Formula, Space group, System, measured, Functional, Remark, Volume [Å³ per atom]
orthorhombic LaYGe2, Amm2, -, -, DFT-LDA, -, 23.7
delafossite CuAlO2, R-3m, +1% biaxial strain in the (10-10) plane, unstrained CuAlO2 (R-3m): volume 10.04 Å³/atom (diffraction), DFT-LDA, -, 9.7
orthorhombic ordered K0.5Na0.5Mg0.5Zn0.5P, Pmm2, -, -, PET-MAD-S 1.6 (machine-learned potential), -, 22.0
Rh, P63/mmc, -, Rh (Fm-3m): volume 13.75 Å³/atom (diffraction), DFT (PBEsol), -, 13.5
tetragonal Zr2TaC2N, I4/mmm, -, -, MACE-MPA-0 (machine-learned potential), -, 12.2
monoclinic zirconium tritelluride (ZrTe3), P2_1/m, -, "volume 28.95 Å³/atom (293 K, diffraction)", HSE06+D3(BJ), -, 27.0
trigonal WNbS2Se2, P3m1, -, -, r2SCAN+D3(BJ), -, 19.9
monoclinic HfSnTe4, C2/m, -, -, rev-vdW-DF2, -, 32.7
monoclinic ordered Sr0.5Ca0.5Ag2S2, C2/m, -, -, DFT (r2SCAN), -, 21.5
VAu, P4/nmm, -, -, N12, doubtful, 15.3
hexagonal Pd2Si3, P6_3/mmc, -, -, hybrid DFT (HSE06), -, 15.6
ScAlN2, R-3m, at 10 GPa, -, DFT (r2SCAN), -, 9.5